DFT results

When the platinum nickel boride Pt₆NiB₃ in Cm, monoclinic is calculated with PBE, the lattice constant a is 13.29 Å, the lattice constant b is 7.697 Å, the lattice constant c is 4.922 Å and the β of the conventional cell is 91.60 °.
We ran PBEsol on the sodium lithium fluoride NaLi₂F₃ in P2/m, monoclinic (under biaxial strain of -1% in the (010) plane) and found that its lattice constant a is 5.165 Å, its lattice constant b is 3.020 Å, its lattice constant c is 7.306 Å, its density is 2.735 g/cm³, its mean distance to the nearest neighbour is 2.072 Å and its shortest distance from Na to its first shell of neighbours is 2.144 Å.
When a freestanding sheet of CeOS is calculated with PBEsol, the lattice constant a is 3.842 Å, the mean distance to the nearest neighbour is 2.451 Å and the height between the outermost atoms is 10.92 Å.
When the gallium aluminum arsenide Ga₅AlAs₆ in P3m1, trigonal (+0.8% [11̄00] uniaxial strain) is calculated with PBE, the lattice constant a is 4.098 Å, the lattice constant c is 19.92 Å, the density is 4.755 g/cm³, the mean distance to the nearest neighbour is 2.493 Å, the shortest distance from Al to its first shell of neighbours is 2.483 Å and the longest distance from Al to its first shell of neighbours is 2.497 Å.
When PbSiP₂ in R3m, rhombohedral (under 3 GPa) is calculated with rev-vdW-DF2, the lattice constant a is 3.683 Å, the lattice constant c is 24.59 Å, the density is 5.125 g/cm³, the mean distance to the nearest neighbour is 2.336 Å, the shortest distance from Si to its first shell of neighbours is 2.193 Å and the longest distance from Si to its first shell of neighbours is 2.327 Å.
When the Co-Pt-Ni-Al compound CoPt₂NiAl₄ in Amm2, orthorhombic is calculated with PBEsol, the lattice constant a is 4.267 Å, the lattice constant b is 5.614 Å, the lattice constant c is 8.697 Å, the density is 9.815 g/cm³, the mean distance to the nearest neighbour is 2.510 Å and the shortest distance from Al to its first shell of neighbours is 2.494 Å.
We ran PBEsol on ScInN2 in R-3m (-1.6% biaxial strain in the (0001) plane) and found that its lattice constant a is 3.197 Å, its lattice constant c is 15.69 Å, its density is 6.737 g/cm³, its mean distance to the nearest neighbour is 2.243 Å, its shortest distance from In to its first shell of neighbours is 2.302 Å and its longest distance from In to its first shell of neighbours is 2.302 Å.
We ran r2SCAN on InI (indium(I) iodide) in Cmcm, orthorhombic and found that its lattice constant a is 4.880 Å, its lattice constant b is 12.89 Å, its lattice constant c is 4.817 Å, its density is 5.300 g/cm³, its mean distance to the nearest neighbour is 3.222 Å and its shortest distance from I to its first shell of neighbours is 3.222 Å. Experimentally, it has a = 4.75, b = 12.76, c = 4.91 Å (diffraction, on the paper's own axes) and a density of 5.32 g/cm³ (orthorhombic, 298 K).
We ran PBE on trigonal tellurium and found that its lattice constant a is 4.516 Å, its lattice constant c is 5.952 Å, its density is 6.045 g/cm³, its mean distance to the nearest neighbour is 2.891 Å, its shortest distance from Te to its first shell of neighbours is 2.891 Å and its longest distance from Te to its first shell of neighbours is 2.891 Å. When it is measured, a = 4.457, c = 5.927 Å (hexagonal) and the density is 6.2 g/cm³ (trigonal).
We ran PBEsol on the sodium silver zinc oxide NaAgZnO₂ in I4mm, tetragonal (under 7.5 GPa) and found that its lattice constant a is 3.271 Å, its lattice constant c is 12.01 Å, its density is 5.897 g/cm³ and its mean distance to the nearest neighbour is 1.959 Å.
We ran PBE+D3(BJ) on the tantalum tin selenide TaSnSe₄ in P3̄m1, trigonal and found that its lattice constant a is 3.648 Å, its lattice constant c is 12.15 Å, its density is 7.302 g/cm³ and its mean distance to the nearest neighbour is 2.656 Å.
When InGaAlP3 in P3m1 is calculated with PBEsol, the lattice constant a is 3.954 Å, the lattice constant c is 19.41 Å, the density is 3.847 g/cm³, the mean distance to the nearest neighbour is 2.384 Å, the shortest distance from Ga to its first shell of neighbours is 2.346 Å and the longest distance from Ga to its first shell of neighbours is 2.402 Å.
When In₂GaAlSbAs₃ in Pmm2, orthorhombic (-2% [010] uniaxial strain) is calculated with PBEsol, the lattice constant a is 4.240 Å, the lattice constant b is 8.285 Å, the lattice constant c is 6.035 Å, the density is 5.270 g/cm³, the mean distance to the nearest neighbour is 2.532 Å and the shortest distance from Sb to its first shell of neighbours is 2.612 Å.
We ran PBE+D3(BJ) on a sheet of WMo2SnTe8 (+1.5% uniaxial strain in its plane, at right angles to a shortest lattice vector) and found that its lattice constant a is 3.484 Å, its lattice constant b is 6.360 Å, its mean distance to the nearest neighbour is 2.774 Å, its height between the outermost atoms is 11.22 Å, its shortest distance from Sn to its first shell of neighbours is 2.901 Å and its longest distance from Sn to its first shell of neighbours is 3.484 Å.
We ran PBE on Cs2SnICl5 in I4mm and found that its lattice constant a is 7.925 Å, its lattice constant c is 10.66 Å, its density is 3.416 g/cm³, its mean distance to the nearest neighbour is 2.834 Å, its shortest distance from Cl to its first shell of neighbours is 2.464 Å and its longest distance from Cl to its first shell of neighbours is 2.494 Å.
We ran PBE on HfMoTiN3 in Imm2 (+1% biaxial strain in the (001) plane) and found that its lattice constant a is 3.112 Å, its lattice constant b is 4.414 Å, its lattice constant c is 9.321 Å, its density is 9.451 g/cm³, its mean distance to the nearest neighbour is 2.163 Å and its shortest distance from Mo to its first shell of neighbours is 2.172 Å.